Experiment gives FeGe (P6/mmm) a = 4.995, c = 4.053 Å (hexagonal B35 (CoSn-type) kagome, undistorted 1x1x1, single crystal, 300 K, single-crystal X-ray diffraction). DFT (PBEsol) predicts that hexagonal FeGe (No. 191) has a lattice constant a of 4.900 Å and a lattice constant c of 3.980 Å.

In the lab, YAg (Pm-3m) shows a = 3.62 Å (CsCl type, 298 K). MS2 gives YAg (No. 221) a lattice constant a of 3.613 Å.

Experimentally, Cr5Ge3 (I4/mcm) has a = 9.41, c = 4.783 Å (D8_m (W5Si3 type)). revPBE gives Cr5Ge3 (I4/mcm) a lattice constant a of 9.475 Å and a lattice constant c of 4.809 Å.

r²SCAN+rVV10 gives CsNbB2O6 (No. 31) a cohesive energy of 6.47 eV per atom.

As measured, NaLuS2 (R-3m) has a = 3.887, c = 19.706 Å (293 K, diffraction). PBE+D3 predicts that NaLuS2 (No. 166) has a lattice constant a of 3.855 Å and a lattice constant c of 19.570 Å.

In the lab, MgCO3 (R-3c) shows a refractive index of 1.65 (magnesite, orientation-averaged, visible, relative to air) and a size of the birefringence of 0.191 (magnesite, at 589 nm, uniaxial negative). B3LYP gives magnesite (MgCO3) (remark: of the electrons alone, at long wavelengths) a refractive index of 1.61 and a birefringence of 0.173.

Experiment gives K2Si4O9 (P63/m) a volume of 12.00 Å³/atom (diffraction). rev-vdW-DF2 predicts that Si-wadeite (K2Si4O9) has a volume of 12.2 Å³ per atom.

When AlN (F-43m) is measured, the band gap is 5.34 eV (zinc blende, indirect). HSE06 hybrid DFT predicts that cubic AlN (No. 216) has a calculated band gap of 4.55 eV.

DFT (PBE) gives β-K2SO4 (remark: the highest polar mode's) a TO phonon at Γ of 1103 cm⁻¹.

Experimentally, Cu (Fm-3m) has a C44 of 75.3 GPa (fcc) and a C66 of 75.2 GPa (single crystal). vdW-DF2 gives fcc Cu an elastic constant C33 of 126 GPa, an elastic constant C44 of 48.3 GPa and an elastic constant C66 of 48.3 GPa.

As measured, AgIO3 (Pca21) has a volume of 15.94 Å³/atom (diffraction). AM05 gives AgIO3 (No. 29) a volume of 15.6 Å³ per atom.

Experiment gives As2O3 (P21/c) a formation enthalpy of -1309.6 kJ/mol for As4O6 (monoclinic, 298 K). rev-vdW-DF2 gives claudetite (As2O3) (P21/c) a formation energy of -1.27 eV per atom.

MS2 gives half-Heusler TiCoSb a calculated band gap of 1.11 eV.

Experiment gives BiCu3S3 (P212121) a = 6.716, b = 7.723, c = 10.395 Å (diffraction, on the paper's own axes). DFT (PBE) predicts that BiCu3S3 (No. 19) has a lattice constant a of 6.899 Å, a lattice constant b of 7.733 Å and a lattice constant c of 10.402 Å.

B3LYP gives PrFe4P12 (Im-3) (remark: 4f moments left out) a spin moment of Fe of 0.11 μB.

As measured, SrF2 (Fm-3m) has a refractive index of 1.459 (at 300 nm). DFT (PBEsol) predicts that cubic SrF2 (No. 225) (structure relaxed at the r²SCAN level) (remark: on the structure from r²SCAN, of the electrons alone, at long wavelengths) has a refractive index of 1.51 and a birefringence of 0.000.